{"formula": "Ta4CN", "sg": "P31m", "case": "+0.5% biaxial strain in the (0001) plane", "xc": "SevenNet-0 (machine-learned potential)", "atomic volume [Å³ per atom]": 14}
{"formula": "In6AlAs4Sb3", "sg": "R3m", "xc": "PBEsol", "atomic volume [Å³ per atom]": 31}
{"formula": "Cd2BiAsTe6", "sg": "No. 157", "xc": "PET-OMat-S (machine-learned potential)", "atomic volume [Å³ per atom]": 33}
{"formula": "Na2HCl", "sg": "No. 166", "xc": "PBEsol+D3(BJ)", "atomic volume [Å³ per atom]": 17}
{"formula": "NaLiPdH4", "sg": "No. 119", "xc": "PBE", "atomic volume [Å³ per atom]": 12}
{"formula": "Na2CuInP2", "sg": "No. 115", "xc": "PW91", "atomic volume [Å³ per atom]": 20}
{"formula": "Ag3Bi2SbS6", "sg": "No. 164", "case": "at 3 GPa", "xc": "SevenNet-0 (machine-learned potential)", "atomic volume [Å³ per atom]": 21}
{"formula": "antimony(III) chloride", "sg": "No. 148", "case": "at 1 GPa", "xc": "rev-vdW-DF2", "atomic volume [Å³ per atom]": 29}
{"formula": "CoPt3Ni2", "sg": "C2/m", "xc": "PBEsol", "atomic volume [Å³ per atom]": 13}
{"formula": "H4NF", "sg": "P63mc", "xc": "PET-MAD-S 1.6 (machine-learned potential)", "atomic volume [Å³ per atom]": 10, "lab value": "volume 10.17 Å³/atom (diffraction)"}
{"formula": "rutile tin dioxide", "sg": "No. 136", "case": "-1.2% biaxial strain in the (110) plane", "xc": "PBEsol", "atomic volume [Å³ per atom]": 12, "lab value": "unstrained SnO2 (P42/mnm): volume 11.97 Å³/atom (diffraction)"}
{"formula": "ordered Sc0.25Ga0.25Al0.5N", "sg": "No. 156", "case": "-0.5% biaxial strain in the (0001) plane", "xc": "PET-OMat-S (machine-learned potential)", "atomic volume [Å³ per atom]": 12}
{"formula": "PtReSe4", "sg": "No. 156", "case": "at 1.5 GPa", "xc": "rev-vdW-DF2", "atomic volume [Å³ per atom]": 21}
{"formula": "bixbyite gadolinia", "xc": "MACE-MPA-0 (machine-learned potential)", "atomic volume [Å³ per atom]": 16, "lab value": "volume 15.80 Å³/atom (293 K, diffraction)"}
{"formula": "niobium phosphide", "sg": "No. 225", "xc": "PBE", "atomic volume [Å³ per atom]": 16}
{"formula": "HfCoNiSi2", "sg": "No. 119", "case": "+0.5% uniaxial strain along [110]", "xc": "PBEsol", "atomic volume [Å³ per atom]": 13}
{"formula": "NbSTe", "sg": "No. 216", "xc": "PBEsol", "atomic volume [Å³ per atom]": 24}
{"formula": "alpha-MgH2", "sg": "P42/mnm", "case": "at 16 GPa", "xc": "PBE", "atomic volume [Å³ per atom]": 8, "lab value": "MgH2 (P42/mnm) at ambient pressure: volume 10.27 Å³/atom (diffraction)"}
{"formula": "hexagonal-diamond germanium", "sg": "No. 194", "case": "+1.2% biaxial strain in the (0001) plane", "xc": "PBEsol", "atomic volume [Å³ per atom]": 23, "lab value": "unstrained Ge (Fd-3m): volume 22.63 Å³/atom (298 K, diffraction)"}
{"formula": "Ta2O5", "sg": "Cmmm", "xc": "PET-MAD-S 1.6 (machine-learned potential)", "atomic volume [Å³ per atom]": 14, "lab value": "Ta2O5 (Pmmm): volume 12.73 Å³/atom (diffraction)"}
{"formula": "InGaSb2", "sg": "P3m1", "case": "-1% biaxial strain in the (0001) plane", "xc": "WC", "atomic volume [Å³ per atom]": 32}
{"formula": "W3MoS8", "sg": "Pmm2", "case": "-1.5% biaxial strain in the (010) plane", "xc": "PET-OMat-S+D3(BJ) (machine-learned potential)", "atomic volume [Å³ per atom]": 17}
{"formula": "B3P2Sb", "sg": "Imm2", "xc": "PET-MAD-S 1.6 (machine-learned potential)", "atomic volume [Å³ per atom]": 13}
{"formula": "RbAgS", "sg": "No. 139", "xc": "PBE", "atomic volume [Å³ per atom]": 38}
{"formula": "ordered Ge0.25Si0.75", "sg": "No. 42", "case": "-2% biaxial strain in the (100) plane", "xc": "GFN1-xTB (tight binding)", "atomic volume [Å³ per atom]": 23}
{"formula": "ordered InSe0.75S0.25", "sg": "No. 160", "case": "at 4 GPa", "xc": "CHGNet 0.3.0+D3(BJ) (machine-learned potential)", "remark": "doubtful: it relaxed to a cell whose proportions differ from the given one's by over 8%", "atomic volume [Å³ per atom]": 25}
{"formula": "Ba2RuTaO6", "sg": "No. 225", "xc": "PBEsol", "atomic volume [Å³ per atom]": 13}
{"formula": "CuPt2FeO4", "sg": "C2/m", "case": "+1.5% biaxial strain in the (010) plane", "xc": "PET-OMat-S (machine-learned potential)", "remark": "doubtful: it relaxed to a cell whose proportions differ from the given one's by over 8%", "atomic volume [Å³ per atom]": 12}
{"formula": "SrSc2NbO6", "sg": "No. 155", "case": "at 4.5 GPa", "xc": "PET-OMat-S (machine-learned potential)", "atomic volume [Å³ per atom]": 13}
{"formula": "Zr2AgCuSi4", "sg": "No. 115", "xc": "LDA", "atomic volume [Å³ per atom]": 16}
{"formula": "W4S5Se3", "sg": "Pm", "case": "+2% biaxial strain in the (001) plane", "xc": "GFN1-xTB (tight binding)", "remark": "doubtful: it relaxed to a cell whose proportions differ from the given one's by over 8%", "atomic volume [Å³ per atom]": 18}
{"formula": "Li2SO", "sg": "No. 186", "xc": "LDA", "atomic volume [Å³ per atom]": 11}